DFT (PBEsol) run on hcp Cu finished: N(E) within ~0.2 eV of EF = 0.324 states/eV per atom, average electron speed at the Fermi level = 10.00 10⁵ m/s
PET-MAD-S 1.6 (machine-learned potential) run on ZrNbN₂ (P3m1), applied [112̄0]–[11̄00] shear of +6.75% finished: total energy per atom referenced to zero strain = 17.37 meV atom⁻¹, shear stress τ = 7.221 GPa
DFT (PBEsol) run on ordered SnS₀.₇₅Se₀.₂₅, 2D sheet (remark: doubtful) finished: ionization potential = 4.21 eV
DFT (PBEsol) run on ordered Ta₀.₅Nb₀.₅InSe₂ (P6̄m2), external pressure of 1.5 GPa finished: atomic volume = 22.4 A^3/atom
CHGNet 0.3.0 (machine-learned potential) run on BaCaOSe (P4/mmm), external pressure of 4.5 GPa finished: atomic volume = 23.6 A^3/atom
DFT-LDA run on InAlO₃ (R3̄c) finished: calculated minimum direct energy gap = 2.240 eV
DFT (PBEsol) run on CdGeCS (Pmm2) finished: Voigt–Reuss–Hill shear modulus = 41.29 GPa, E_Hill = 108.7 GPa, Poisson's ratio (Voigt–Reuss–Hill average) = 0.317, longitudinal wave velocity of the polycrystalline aggregate = 5.337 km s⁻¹, isotropic aggregate VS = 2.763 km s⁻¹, θD from the mean sound velocity = 354.1 K
PBE+D3(BJ) run on ordered Mg₀.₅Zn₀.₅SnO₂ (P4/nmm), external pressure of 2 GPa finished: direction-averaged hole mass mh (harmonic mean) = 0.666 m₀
DFT (PBE) run on PbSnPBi (R3m), external pressure of 3 GPa finished: N(E) within ~0.2 eV of EF = 0.352 states/eV per atom
GW (G0W0 from PBE) run on CsCl-type CsI, external pressure of 8 GPa finished: calculated minimum direct energy gap = 5.068 eV [measured: CsI (Pm-3m) at ambient pressure: band gap 6.4 eV (host lattice of activated phosphor)]
DFT (PBE) run on ordered CdIn₁.₅Ga₀.₅O₄ (R3̄m), -1.6% (0001) biaxial strain finished: ε⊥ (normal to the (0001) plane) = 1.376 %
DFT (PBE) run on PbGe (F4̄3m) (remark: without LO-TO splitting) finished: highest phonon wavenumber at q = 0 (without LO–TO splitting) = 167 cm^-1
LAK run on cubic double perovskite Ba₂YNbO₆, +1% (111) biaxial strain finished: calculated minimum direct energy gap = 3.392 eV [measured: unstrained Ba2YNbO6 (Fm-3m): band gap 3.8 eV (powder, diffuse reflectance)]
DFT (PBEsol) run on L10 NiFe (P4/mmm), -0.8% uniaxial strain along [001] finished: N(E) within ~0.2 eV of EF = 0.635 states/eV per atom, average electron speed at the Fermi level = 4.558 10⁵ m/s, spin polarisation near the Fermi level = -33.29 %, highest spin moment of any atom = 2.537 μB, total energy per atom referenced to zero strain = 0.472 meV atom⁻¹, uniaxial stress σ (positive in tension) = -1.746 GPa [measured: unstrained Fe0.5Ni0.5 (alloy, Fm-3m): ordered moment 2.6 μB (for Fe, neutron diffraction and magnetometry)]
DFT (PBE) run on GaInAsN (R3m) finished: atomic volume = 19.8 A^3/atom
DFT-LDA run on Ga₂AlAs₃ (P3m1), at the lattice parameters of Ga₂AlP₃ (remark: without LO-TO splitting) finished: highest phonon wavenumber at q = 0 (without LO–TO splitting) = 423 cm^-1
DFT (PBEsol) run on In₅AlP₄As₂ (Cm) finished: ΔEf = -0.25 eV/atom
r2SCAN0+D4 run on Li2N2S3O3 (C2) finished: calculated minimum direct energy gap = 2.715 eV
SCAN run on CdSnI₄, 2D sheet, at the lattice parameters of PbSnI₄ finished: calculated minimum direct energy gap = 2.476 eV
r2SCAN meta-GGA run on rutile NbO₂, external pressure of 4 GPa finished: dilatation ΔV/V = -1.507 %
PBE+D3(BJ) run on Ga₅AlP₄As₂ (Cm) finished: conduction-band effective mass = 0.13 m₀
r2SCAN+rVV10 run on Al₂B₂N₃Sb (Amm2), external pressure of 6 GPa finished: N(E) within ~0.2 eV of EF = 0.151 states/eV per atom
rev-vdW-DF2 run on ordered Nb₀.₅Ta₀.₅TiSi₂ (Pmmm) finished: calculated energy band gap = 0.00 eV
DFT (PBEsol) run on ordered CdS₀.₂₅Se₀.₇₅ (Cm) finished: cell length a = 15.70 Å, lattice constant b = 4.252 Å, cell parameter along the c axis = 7.359 Å, ρ = 5.499 g cm⁻³, average nearest-neighbor distance = 2.577 Å, β (conventional cell) = 117.9 degrees
GW (G0W0 from PBE) run on WO3 (P4/nmm) finished: calculated energy band gap = 1.08 eV [measured: WO3 (monoclinic, P21/c): band gap 2.8 eV]
GFN1-xTB (tight binding) run on ordered WS₀.₇₅Se₁.₂₅ (P3m1), -2% (0001) biaxial strain (remark: doubtful: it relaxed to a cell whose proportions differ from the given one's by over 8%) finished: conduction-band effective mass = 0.60 m₀
SCAN run on LaY (P-6m2), +3.6% biaxial strain in the (0001) plane finished: atomic volume = 37.0 A^3/atom
DFT (PBEsol) run on Ga5AlAs6 (Cm), +1.6% uniaxial strain along [001] finished: direction-averaged hole mass mh (harmonic mean) = 0.077 m₀, total energy per atom referenced to zero strain = 1.910 meV atom⁻¹, uniaxial stress σ (positive in tension) = 1.712 GPa
PBE+U run on Mn₂Pb₂SnO₈ (C2) finished: ΔEf = -1.48 eV/atom
MACE-MPA-0 (machine-learned potential) run on BaZrNi8Sn2 (Cmmm) (remark: without LO-TO splitting) finished: highest phonon wavenumber at q = 0 (without LO–TO splitting) = 286 cm^-1
DFT (PBEsol) run on NbWMoSi6 (Fmm2), +2.4% biaxial strain in the (001) plane finished: N(E) within ~0.2 eV of EF = 0.299 states/eV per atom, total energy per atom referenced to zero strain = 24.31 meV atom⁻¹, ⟨σ∥⟩ (tension positive) = 11.38 GPa
PBE+D3(BJ) run on ZnSn₃O₄ (I4mm), uniaxial ε_[001] = +2%, ε⊥ = 0 finished: static relative permittivity = 15.9